Simulation summary

Q: What does rev-vdW-DF2 give for MnMoAs2Cl2 [Cm]?
A: The E_form is -0.41 eV per atom.

Task: estimate the DFT (PBE) result for HfMnNi2In [P42/mnm].
Answer: lattice parameter a 7.041 Å and lattice parameter c 6.331 Å

Q: What does HSEsol give for HfZr4O10 [R-3m]?
A: The theoretical VBM–CBM gap is 4.96 eV.

Q: What does DFT (PBE) give for tantalum(III) nitride [P63/mmc] (remark: doubtful)?
A: The avg. Fermi velocity v_F is 4.098 10⁵ m/s.

Task: estimate the r2SCAN meta-GGA result for Tl2Pb2CrO6 [I4/mmm] (on the lattice of Tl2Pb2CuO6).
Answer: net spin moment 0.16 Bohr magnetons per atom

Q: What does DFT (PBE) give for YRu2P2 [I4/mmm]?
A: The average DOS within approximately ±0.2 eV of the Fermi level is 0.391 states/eV per atom, the orientationally averaged unscreened plasma frequency is 4.156 eV, the intraband plasma energy for polarisation parallel to the basal plane is 3.571 eV, the c-axis unscreened plasma energy is 5.129 eV, the ρ × λ (directional average) is 16.36 10⁻¹⁶ Ω m² and the basal-plane ρλ is 20.38 10⁻¹⁶ Ω m².

Task: estimate the DFT-LDA result for a sheet of HfZrSn2Te8.
Answer: WF 5.40 eV

As measured, CdCl2 (phase not stated) has a band gap of 6.7 eV (35 K, approximate, onset of interband transition above exciton peak, reflectance).
Task: estimate the PBE+D2 result for cadmium dichloride [Fm-3m].
Answer: theoretical VBM–CBM gap 1.55 eV

Q: What does r2SCAN meta-GGA give for Sc2H3P3O9 [P63/m] (-1.5% biaxial strain in the (0001) plane)?
A: The theoretical VBM–CBM gap is 5.33 eV.

As measured, CdTe (F-43m) has a formation enthalpy of -92.5 kJ/mol (single crystal, 298 K).
Task: estimate the PBE+D3(BJ) result for rock-salt cadmium(II) telluride (remark: doubtful: it includes the strain energy of another functional's geometry).
Answer: E_form -0.26 eV per atom

Q: What does DFT (PBEsol) give for Sc4InBN6 [Cm]?
A: The theoretical density is 4.782 g/cm3, the mean distance to the closest neighbouring atom is 1.963 Å, the lattice parameter a is 10.86 Å, the lattice parameter b is 3.097 Å, the lattice parameter c is 9.033 Å and the β (conventional cell) is 117.1 degrees.

Q: What does DFT (PBEsol) give for CoNiCu2 [P4mm]?
A: The c-axis unscreened plasma energy is 5.607 eV, the ρ × λ (directional average) is 8.330 10⁻¹⁶ Ω m², the basal-plane ρλ is 7.441 10⁻¹⁶ Ω m² and the bulk resistivity × MFP, c direction is 10.95 10⁻¹⁶ Ω m².

Q: What does DFT (PBE) give for ordered Hf0.5Ti0.5O2 [P21/m] (pressurized to 6 GPa) (remark: doubtful)?
A: The reciprocal of the direction-averaged inverse hole effective mass is 1.547 mₑ.

Task: estimate the DFT (PBE) result for CdZn3O4 [I-42m] (remark: doubtful: the gap is so narrow that the bands may be inverted).
Answer: reciprocal of the direction-averaged inverse hole effective mass 0.216 mₑ

Experiment gives KMnSb (P4/nmm) an ordered moment of 4 μB (for Mn, give or take 0.1, at 11 K, by neutron diffraction, on a powder).
Q: What does DFT (PBEsol) give for KMnSb [P4/nmm]?
A: The G_H is 16.37 GPa, the Young's modulus (Voigt–Reuss–Hill average) is 40.36 GPa, the highest spin moment of any atom is 3.727 Bohr magnetons, the isotropic Poisson ratio (VRH) is 0.233 and the speed of sound (longitudinal, polycrystalline) is 3.296 km/s.

Q: What does PET-OMat-S (machine-learned potential) give for rock-salt titanium(II) oxide (remark: without LO-TO splitting)?
A: The highest Γ-point phonon frequency is 462 cm-1.

Q: What does WC give for Hf2TiWSi4 [Pmmm] (pressurized to 12 GPa)?
A: The theoretical VBM–CBM gap is 0.00 eV.

Task: estimate the SevenNet-0+D3(BJ) (machine-learned potential) result for a sheet of hafnium(IV) selenide (remark: without LO-TO splitting).
Answer: highest Γ-point phonon frequency 208 cm-1

Q: What does DFT (PBEsol) give for NiHfO3 [R3c]?
A: The highest spin moment of any atom is 1.383 Bohr magnetons.

Task: estimate the GFN1-xTB (tight binding) result for ordered GaP0.5As0.5 [P3m1].
Answer: G_H 34.14 GPa, Young's modulus (Voigt–Reuss–Hill average) 86.78 GPa, C11 113.1 GPa, C12 44.76 GPa, C13 29.98 GPa and C33 132.9 GPa

Q: What does HSE06@PBE give for HfZrO4 [Pmmn] (+2.25% shear strain between [100] and [001])?
A: The theoretical minimum direct band gap is 6.285 eV.

Q: What does HSE06@PBE give for YInGa2O6 [P-3m1] ((0001) in-plane biaxial strain of +1.5%)?
A: The theoretical VBM–CBM gap is 3.38 eV.

In experiments on BaS (phase not stated), the smallest direct gap is 3.94 eV (2 K, at X).
Q: What does HSE03 give for BaS [F-43m]?
A: The theoretical minimum direct band gap is 4.163 eV.

Q: What does PBE0@PBE give for ordered W0.75Mo0.25Se2 [Pmm2] ((010) in-plane biaxial strain of +1.5%)?
A: The theoretical VBM–CBM gap is 1.97 eV.